Computed values

At the PBEsol level, LiInSn2O6 [Pmm2] shows an effective mass of electrons of 0.21 m_e. At the PBE level, willemite-II silicon nitride [I-43d] ((001) in-plane biaxial strain of +3%, no out-of-plane cell relaxation) shows a total (electronic + ionic) dielectric constant of 10. When unstrained Si3N4 (phase not stated) is measured, the static permittivity is 7 (microwave). At the PET-MAD-S 1.6 (machine-learned potential) level, a freestanding sheet of HfSSe (+0.75% in-plane biaxial strain) shows an E(ε) − E(0) of 1.244 meV/atom and an average in-plane stress (tensile positive) of 0.646 N/m. At the PET-OMat-S (machine-learned potential) level, Cu4NH [P-43m] ((001) in-plane biaxial strain of +2.4%, no out-of-plane cell relaxation) shows an E(ε) − E(0) of 8.773 meV/atom and a mean in-plane stress σ_∥ (positive = tensile) of 5.066 GPa. According to r²SCAN+rVV10, ZrSi4C3Ge2 [P3m1] has a theoretical bandgap of 0.0 eV. At the MACE-MPA-0 (machine-learned potential) level, IrHf2TaO8 [Cmm2] (remark: without LO-TO splitting) shows a maximum zone-center phonon frequency (no LO-TO splitting) of 733 1/cm. At the PBE0@PBE level, 3R-MoSSe [R3m] shows a theoretical E_g^dir of 2.882 eV. At the PBE level, Pd3Cu [I4/mmm] shows a volume of 15 Å^3/atom. According to PBE, B2 TiRu [Pm-3m] has a lattice parameter a of 3.082 Å, a density ρ of 8.445 g cm⁻³ and a mean nearest-neighbour (NN) spacing of 2.669 Å. As measured, it has a = 3.06 Å. At the PBEsol level, CaCH2O3Cl [C2/m] ((001) plane strained biaxially by -2%) (remark: doubtful) shows a direction-averaged hole mass m_h (harmonic mean) of 2.352 m_e. At the PBE level, GaB2P3 [P3m1] shows a lattice parameter a of 3.423 Å, a lattice constant c of 8.576 Å, a density ρ of 3.516 g cm⁻³ and a mean nearest-neighbour (NN) spacing of 2.030 Å. According to LDA, VRuO4 [Cmmm] (at the lattice parameters of NbRuO4) has a DOS near E_F (about ±0.2 eV) of 0.957 states/eV per atom, a spin polarization near the Fermi level of 33.07 % and a maximum atom-resolved spin moment of 0.434 μ_B.